Calculated properties

With GGA-PBEsol, we obtain for ClCsO₃ (space group #160) a CBM effective mass of 1.45 mₑ.

With LDA, we obtain for CuPt-type AlInP₂ a mean atomic volume of 22.2 Å³/atom.

With PET-OMAD-S (machine-learned potential), we obtain for lanthanum nickel borocarbide (space group #139) a mean atomic volume of 11.4 Å³/atom.

Calculations on As₂BaMg₂ (space group #12) with GGA-PBEsol yield a polycrystalline shear modulus in the Voigt-Reuss-Hill approximation of 34.94 GPa, a Young's modulus (Voigt–Reuss–Hill average) of 84.70 GPa, a largest normal-mode wavenumber at the simulation cell's Brillouin-zone center of 296.5 cm^-1, a Poisson's ratio (Voigt–Reuss–Hill average) of 0.212, a polycrystalline longitudinal sound velocity of 4.760 km/s and a transverse wave speed c_T in a polycrystalline solid of 2.877 km/s.

With PBE+D3, we obtain for Al₂AsGaP₂ (space group #119) a theoretical E_g of 1.58 eV.

Calculations on CsCl-type RuSc (+1% equibiaxial strain in (001), other strain components zero) with GGA-PBEsol yield a theoretical E_g of 0.00 eV.

Calculations on InAl2PAs2 (space group I-4m2) with GFN1-xTB (tight binding) yield a polycrystalline shear modulus in the Voigt-Reuss-Hill approximation of 17.26 GPa, a Young's modulus (Voigt–Reuss–Hill average) of 47.56 GPa, a C11 of 100.6 GPa, a C12 of 40.74 GPa, a C13 of 55.02 GPa and a C33 of 80.48 GPa.

With GGA-PBEsol, we obtain for layered lithium cobaltate (space group #166) (at p = 3 GPa) (remark: without LO-TO splitting) a highest phonon wavenumber at q = 0 (without LO–TO splitting) of 595 cm^-1. Experiment gives LiCoO2 (rhombohedral layered, R-3m) at ambient pressure a highest zone-centre phonon of 595 cm⁻¹ (Raman spectroscopy).